Computed values

With DFT (r2SCAN), we obtain for hexagonal Mg1 Ni2 Sn1 (P6₃/mmc, hexagonal) (spin polarisation off) a formation energy of -0.2 eV per atom.

With DFT (r2SCAN), we obtain for orthorhombic In1 S3 Sm1 (Pnma, orthorhombic) a formation energy of -1.5 eV per atom.

Calculations on cubic Ge1 O8 Pb6 (F4̄3m, cubic) with DFT (r2SCAN) yield a formation energy of -1.4 eV per atom.

Calculations on monoclinic Ir1 Se1 Sn1 (P2₁/c, monoclinic) with r2SCAN+rVV10 yield a formation energy of -0.5 eV per atom.

With DFT (r2SCAN), we obtain for monoclinic Dy3 Os1 Si3 (C2/m, monoclinic) a formation energy of -0.9 eV per atom.

With DFT (r2SCAN), we obtain for fluorite-type SrF₂ a formation energy of -4.2 eV per atom. In the lab, it shows a formation enthalpy of -1214 kJ/mol (298 K).

Calculations on orthorhombic Al5 Sb3 Te3 (Pmm2, orthorhombic) with r2SCAN+rVV10 yield a formation energy of -0.4 eV per atom.

With DFT (r2SCAN), we obtain for triclinic Ge15 Pt1 Se8 Te8 (P1, triclinic) a formation energy of -0.1 eV per atom.

With DFT (r2SCAN), we obtain for monoclinic C3 Nb2 Ti2 (C2/m, monoclinic) a formation energy of -0.8 eV per atom.

With B3LYP, we obtain for In8ZrSi7O28 (Cm) a formation energy of -2.4 eV per atom.

Calculations on tetragonal Cr1 Pd1 Ti2 (P4/mmm, tetragonal) with DFT (r2SCAN) yield a formation energy of -0.3 eV per atom.

Calculations on epsilon-Ag₂V₄O₁₁ (C2/m, monoclinic) with DFT (r2SCAN) yield a formation energy of -2.1 eV per atom.

With DFT (r2SCAN), we obtain for orthorhombic Ca4 O10 Zr3 (Pbca, orthorhombic) a formation energy of -3.5 eV per atom.

Calculations on tetragonal N1 Nb1 O1 (I4₁md, tetragonal) with r2SCAN+rVV10 yield a formation energy of -1.9 eV per atom.

With DFT (r2SCAN), we obtain for monoclinic Ca5 Pt2 (C2/c, monoclinic) a formation energy of -0.7 eV per atom.

With r2SCAN+U, we obtain for Fe13Ti7O30 (P1) a formation energy of -2.3 eV per atom.

With DFT (r2SCAN), we obtain for orthorhombic Ba1 Ce1 O3 (Pnma, orthorhombic) a formation energy of -3.4 eV per atom. Measurements on it find a formation enthalpy of -1686.5 kJ/mol (298.15 K, calorimetry).

With DFT (r2SCAN), we obtain for Ge2OsSi21O48 (P1) a formation energy of -2.8 eV per atom.

With DFT (r2SCAN), we obtain for Ba6CeO8 (Fm-3m) a formation energy of -3.0 eV per atom.

With DFT (r2SCAN), we obtain for orthorhombic B1 Hf1 (Cmcm, orthorhombic) (spin polarisation off) a formation energy of -0.8 eV per atom. Experimentally, B1 Hf1 (phase not stated) has a formation enthalpy of -47 kcal/mol (298 K).

With r2SCAN+rVV10, we obtain for Cu4Sn7S16 (R3m) a formation energy of -0.5 eV per atom.

Calculations on orthorhombic La1 O1 S1 (Cmce, orthorhombic) with hybrid DFT (HSE06) yield a formation energy of -2.8 eV per atom.

Calculations on monoclinic Hf5 N4 Sc1 (C2/m, monoclinic) with DFT-PBEsol yield a formation energy of -1.6 eV per atom.

Calculations on Cu2MgSiS4 (Pmn21) with HSE06+D3 yield a formation energy of -0.9 eV per atom.

Calculations on Ca8La8Mn7Fe8GeO48 (P1) with r2SCAN+U yield a formation energy of -2.7 eV per atom.

With DFT (r2SCAN), we obtain for orthorhombic Cu1 Gd2 Rb1 S4 (Cmcm, orthorhombic) a formation energy of -1.9 eV per atom.

With DFT (r2SCAN), we obtain for tetragonal Bi1 Cu2 O4 (I4₁/a, tetragonal) a formation energy of -0.9 eV per atom.

With r2SCAN+rVV10, we obtain for β-NiC₂O₄ a formation energy of -1.2 eV per atom. In experiments on it, the formation enthalpy is -855.1 kJ/mol (powder).

Calculations on tetragonal Fe5 Ga1 Ge2 (I4/mmm, tetragonal) with DFT (r2SCAN) yield a formation energy of 0.0 eV per atom.

Calculations on triclinic Ca5 Fe1 O18 Si6 (P1̄, triclinic) with DFT (r2SCAN) yield a formation energy of -3.1 eV per atom.

With DFT (r2SCAN), we obtain for cubic Li7 N4 V1 (P4̄3m, cubic) a formation energy of -0.9 eV per atom.

With DFT (r2SCAN), we obtain for tetragonal Co1 Ir3 (I4/mmm, tetragonal) a formation energy of 0.0 eV per atom.